Simulation summary

Q: What does GGA-PBEsol give for PrMo2Si2C (P4/mmm)?
A: The volume per atom is 16 A^3/atom.
In experiments on it, the volume is 16.01 Å³/atom (295 K, diffraction).

Q: What does AM05 give for TaRu₂Al₅ (I4/mmm, no. 139) (remark: doubtful: it includes the strain energy of another functional's geometry)?
A: The formation energy from the elements is -0.4 eV atom⁻¹.

Task: estimate the r2SCAN+rVV10 result for ordered W₀.₅Mo₀.₅Se₀.₇₅Te₁.₂₅ (P3m1, no. 156) (-4.5% (0001) biaxial strain).
Answer: strain component in the direction normal to (0001) 2.314 %

Q: What does HSE give for Ta₃Pt₂Ni (P2₁/m, no. 11)?
A: The theoretical energy gap is 0.0 eV.

Task: estimate the GGA-PBEsol result for vanadium phosphide (I4₁md, no. 109).
Answer: G_H 121.8 GPa, Hill-averaged Young's modulus 302.3 GPa, c11 334.4 GPa, c12 176.6 GPa, c13 119.3 GPa and c33 275.7 GPa

Task: estimate the r²SCAN result for CrRu3 (Pmmn).
Answer: volume per atom 13 A^3/atom

Q: What does PET-OMat-S (machine-learned potential) give for scandium phosphide (P6₃/mmc, no. 194)?
A: The bulk modulus B_0 is 96 GPa.

Task: estimate the MACE-MPA-0 (machine-learned potential) result for Y₃ScAl₄O₁₂ (Pm, no. 6).
Answer: volume per atom 10 A^3/atom

Q: What does r²SCAN give for Ca4PtAg (C2/c)?
A: The shortest center-to-vertex distance in the Pt coordination polyhedron is 2.947 Å and the maximum first-shell bond length around platinum is 3.352 Å.

Q: What does r²SCAN give for Sc₂Fe₂CoAl (C2/m, no. 12) (-1% (100) biaxial strain)?
A: The net magnetization is 0.6 μB per atom.

Task: estimate the HSE result for AgNa₂Cl₃ (P3̄m1, no. 164).
Answer: c13 22.45 GPa, c33 44.03 GPa, c44 10.39 GPa, VRH Poisson's ratio 0.335, longitudinal sound velocity v_l (polycrystalline) 3.728 km s⁻¹ and transverse acoustic velocity v_T in polycrystalline form 1.858 km s⁻¹

Task: estimate the BEEF-vdW result for V₈Cr (I4/mmm, no. 139).
Answer: DOS near E_F (about ±0.2 eV) 1.690 states/eV per atom

Task: estimate the GGA-PBEsol result for aluminum monoxide (Imm2, no. 44) (-3% (010) biaxial strain).
Answer: theoretical minimum direct band gap 2.142 eV

Q: What does r2SCAN+D3(BJ) give for C₃₂H₃₄N₂O₂S₂ (P1̄, no. 2) (3 GPa) (remark: without LO-TO splitting)?
A: The maximum zone-center phonon frequency (no LO-TO splitting) is 3261 1/cm.

Q: What does rev-vdW-DF2 give for 1T-tantalum ditelluride (P3̄m1, no. 164)?
A: The volume per atom is 27 A^3/atom.
Experimentally, TaTe2 (C2/m) has a volume of 26.32 Å³/atom (diffraction).

Task: estimate the optB88-vdW result for BaPb₃ (R3̄m, no. 166) (-0.8% (0001) biaxial strain).
Answer: volume per atom 36 A^3/atom

Q: What does PET-OMat-S (machine-learned potential) give for BaInCuTe2Se (Cmc21)?
A: The wavenumber of the lowest-lying optical phonon at the Brillouin zone centre (negative if imaginary) is 26.80 1/cm.

Task: estimate the r²SCAN result for ordered In₀.₅Ga₀.₅P₀.₅Sb₀.₅ (P222₁, no. 17) (+3% equibiaxial strain in (001), other strain components zero).
Answer: strain energy E_s 17.89 meV atom⁻¹ and avg. in-plane stress (+ = tension) 3.402 GPa

Q: What does GGA-PBEsol give for NiPt4Al5 (P3m1)?
A: The theoretical energy gap is 0.0 eV.

Task: estimate the PET-OMat-S (machine-learned potential) result for Hf₄MgGaN₂ (P6̄m2, no. 187).
Answer: bulk modulus B_0 124 GPa

Task: estimate the DFT-LDA result for CuPdAu₇ (P3̄1m, no. 162).
Answer: DOS near E_F (about ±0.4 eV) 0.348 states/eV per atom

Q: What does rVV10 give for C₃S₈ (P1̄, no. 2) (1 GPa)?
A: The effective mass of electrons is 1.30 m₀.

Task: estimate the r²SCAN result for Sr2BaNbO6 (C2/m) (on the lattice of Sr2CaNbO6).
Answer: DOS near E_F (about ±0.2 eV) 0.887 states/eV per atom

Task: estimate the TM result for rock-salt calcium oxide (uniaxial ε_[110] = +2.4%, ε_⊥ = 0).
Answer: strain energy E_s 4.928 meV atom⁻¹ and uniaxial stress σ (positive in tension) 5.156 GPa

Q: What does r²SCAN give for SrPtSi₃ (I4mm, no. 107)?
A: The theoretical energy gap is 0.0 eV.

Q: What does PET-OMat-S (machine-learned potential) give for In4GaAs5 (I-4)?
A: The c44 is 35.51 GPa, the VRH Poisson's ratio is 0.273, the H_V (empirical estimate) is 4.069 GPa, the longitudinal sound velocity v_l (polycrystalline) is 4.040 km s⁻¹, the transverse acoustic velocity v_T in polycrystalline form is 2.258 km s⁻¹ and the Debye characteristic temperature from elastic data is 245.3 K.

Q: What does r²SCAN give for Cs₂PbHfSe₄ (P2/m, no. 10)?
A: The bulk modulus B_0 is 37 GPa.

Task: estimate the GGA-PBEsol result for RbLi2BrCl2 (Immm) (-0.8% uniaxial strain along [010]).
Answer: volume per atom 24 A^3/atom

Q: What does r²SCAN give for an isolated sheet of antimony trisulfide (uniaxial Δa/a_0 = +0.8%, with a the shortest lattice vector)?
A: The a is 3.836 Å, the lattice parameter b is 11.31 Å, the ⟨d_NN⟩ is 2.489 Å, the thickness d from the bottommost to the topmost atom is 4.774 Å, the shortest center-to-vertex distance in the S coordination polyhedron is 2.424 Å and the maximum first-shell bond length around sulfur is 2.660 Å.

Task: estimate the vdW-DF2 result for KCuH₃ (I4/mmm, no. 139) (same cell size and shape as KAuH₃).
Answer: c33 27.40 GPa, c44 6.90 GPa, VRH Poisson's ratio 0.164, longitudinal sound velocity v_l (polycrystalline) 2.991 km s⁻¹, transverse acoustic velocity v_T in polycrystalline form 1.896 km s⁻¹ and Debye characteristic temperature from elastic data 245.6 K

Task: estimate the HSE result for RbErS₂ (P6₃/mmc, no. 194).
Answer: theoretical energy gap 3.2 eV

Task: estimate the r²SCAN result for HfVPd10 (C2/m).
Answer: DOS near E_F (about ±0.4 eV) 0.796 states/eV per atom